DFT results

LiSc2OsO6 (P21/c), +0.5% biaxial strain in the (001) plane
functional: MACE-MPA-0 (machine-learned potential)
volume: 10.7 Å³ per atom

Ba$_{2}$Ag$_{2}$ZnO$_{2}$Se$_{2}$ (I4/mmm, #139)
functional: r²SCAN
volume: 20.1 Å³ per atom

C$_{8}$H$_{10}$N$_{2}$O$_{3}$ (Cc, #9), under an applied pressure of 2 GPa
functional: rVV10
volume: 8.3 Å³ per atom
expt.: C8H10N2O3 (Cc) at ambient pressure: volume 10.17 Å³/atom (223 K, diffraction)

Ba$_{3}$SeO$_{6}$ (R-3, #148)
functional: SevenNet-l3i5 (machine-learned potential)
volume: 16.6 Å³ per atom

ordered Cd$_{0.25}$Hg$_{0.75}$Te (I-42m, #121), (100) plane strained biaxially by -2%
functional: r2SCAN+rVV10
volume: 34.3 Å³ per atom

WAs$_{2}$ (Cmc2$_{1}$, #36)
functional: r²SCAN
volume: 17.1 Å³ per atom

CsCl-type YbZn
functional: HSE06
volume: 25.1 Å³ per atom
expt.: volume 23.90 Å³/atom (diffraction)

Na$_{2}$YSbTe$_{4}$ (P2/m, #10)
functional: HSE06
volume: 31.6 Å³ per atom